Calculations on Mo₂TiSe₆ in C2/m with rVV10 (remark: without LO-TO splitting) yield a maximum zone-center phonon frequency (no LO-TO splitting) of 309 cm-1.

When SiC (3-layer polytype, F-43m) at ambient pressure is measured, the highest zone-centre phonon is 795 cm⁻¹ (Raman). Calculations on 8H-SiC (under 4 GPa pressure) with r2SCAN+D4 (remark: without LO-TO splitting) yield a maximum zone-center phonon frequency (no LO-TO splitting) of 988 cm-1.

Calculations on InGa₂Al₃P₆ in P3m1 with r2SCAN (remark: without LO-TO splitting) yield a maximum zone-center phonon frequency (no LO-TO splitting) of 472 cm-1.

With BLYP, we obtain for Hf₂Al in P6̄2m (remark: without LO-TO splitting) a maximum zone-center phonon frequency (no LO-TO splitting) of 300 cm-1.

With optB88-vdW, we obtain for Cd₃PbS₃Te in P3m1 (remark: without LO-TO splitting) a maximum zone-center phonon frequency (no LO-TO splitting) of 274 cm-1.

With PET-MAD-S 1.6 (machine-learned potential), we obtain for La₄Lu in R3̄m (under 2 GPa pressure) (remark: without LO-TO splitting) a maximum zone-center phonon frequency (no LO-TO splitting) of 87 cm-1.

Calculations on ZnCN₂ in I4̄2d with PBEsol (remark: without LO-TO splitting) yield a maximum zone-center phonon frequency (no LO-TO splitting) of 2090 cm-1.

Calculations on LaMnAsO₆ in P312 (keeping the LaMnSbO₆ lattice) with r2SCAN (remark: without LO-TO splitting) yield a maximum zone-center phonon frequency (no LO-TO splitting) of 679 cm-1.

With PBEsol, we obtain for BaNiF₆ in R3̄m (uniaxial strain ∥ [11̄00]: +1%) (remark: without LO-TO splitting) a maximum zone-center phonon frequency (no LO-TO splitting) of 616 cm-1.

With PBEsol, we obtain for MgTa₂O₆ in P4₂/mnm (biaxially strained by +3% in the (001) plane, cell otherwise fixed) (remark: without LO-TO splitting) a maximum zone-center phonon frequency (no LO-TO splitting) of 823 cm-1.

With PBEsol, we obtain for RbTaAs₂ in I4̄2d (remark: without LO-TO splitting) a maximum zone-center phonon frequency (no LO-TO splitting) of 305 cm-1.

With PBEsol, we obtain for In₃Al₂N₃P₂ in R3m (remark: without LO-TO splitting) a maximum zone-center phonon frequency (no LO-TO splitting) of 698 cm-1.

Calculations on TaPt2Cu in I4/mmm with EAM (force field) (remark: doubtful: it relaxed to a cell whose proportions differ from the given one's by over 8%; without LO-TO splitting) yield a maximum zone-center phonon frequency (no LO-TO splitting) of 212 cm-1.

With HSE06, we obtain for TlHgRhI₆ in P312 (remark: without LO-TO splitting) a maximum zone-center phonon frequency (no LO-TO splitting) of 206 cm-1.

With r2SCAN, we obtain for CaMg₅P₄ in P3̄m1 (remark: without LO-TO splitting) a maximum zone-center phonon frequency (no LO-TO splitting) of 359 cm-1.

Calculations on HfSSe in P3m1 (-2.4% biaxial strain in the (0001) plane) with rev-vdW-DF2 (remark: without LO-TO splitting) yield a maximum zone-center phonon frequency (no LO-TO splitting) of 336 cm-1.